Simulation summary

ZrV2TaN4 (P2/m) | PBEsol | volume per atom: 9.8 A^3/atom
disilicon dinitride oxide (Cmc21) | r²SCAN | volume per atom: 11.9 A^3/atom [lab value: volume 11.81 Å³/atom (diffraction)]
Hf2MoPd (Cmmm) | SevenNet-l3i5 (machine-learned potential) | volume per atom: 18.4 A^3/atom
AlNbO4 (P2/c) | MACE-MPA-0+D3(BJ) (machine-learned potential) | volume per atom: 10.3 A^3/atom
In2CuAg (Pm) | PBEsol | volume per atom: 19.0 A^3/atom
Li2InGaS4 (I-4) | PBEsol | volume per atom: 21.0 A^3/atom
gallium vanadate (Cmcm) | r²SCAN | volume per atom: 11.5 A^3/atom
Sc2RuPt (P4/mmm), +2% biaxial strain parallel to (100) | PBEsol | volume per atom: 16.9 A^3/atom